1. VSbO5 (Cc), (100)-oriented surface: r2SCAN meta-GGA (remark: may be polar) surface energy 0.6 J/m²
2. Cu2BaSe2 (Pnma): r2SCAN meta-GGA volume 22 Å³ per atom [observed: volume = 21.75 Å³/atom (diffraction)]
3. RhFeLa2Si2 (P-4m2): Meep, on r2SCAN wire-grid extinction ratio at 365 nm 23.7 dB, wire-grid transmittance at 365 nm 65 %
4. ZnRuO4 (P2/c): r2SCAN meta-GGA (remark: without scattering by spins) lattice thermal conductivity along a at 300 K by the Boltzmann equation in r2SCAN 4.30 W/(m K), lattice thermal conductivity along b at 300 K by the Boltzmann equation in r2SCAN 3.49 W/(m K), lattice thermal conductivity along c at 300 K by the Boltzmann equation in r2SCAN 7.51 W/(m K), mean lattice thermal conductivity with one isotope of each element at 300 K by the Boltzmann equation in r2SCAN 5.16 W/(m K), lattice thermal conductivity in its best direction at 300 K by the Boltzmann equation in r2SCAN 7.53 W/(m K)
5. BiBa2H (P4/nmm): r2SCAN meta-GGA bulk modulus 30 GPa
6. Hf3Ba4O10 (I4/mmm): the Bethe-Salpeter equation for an X-ray absorption spectrum (on r2SCAN's bands) (remark: at one of O's 4 sites) cross-section at the first peak of the O K edge by the Bethe-Salpeter equation 2.05 Mb
7. Ga5NiLu3 (P-62m): r2SCAN meta-GGA net moment 0.0 μB per atom
8. Pb3In2Cd (Cmmm): r2SCAN meta-GGA net moment 0.0 μB per atom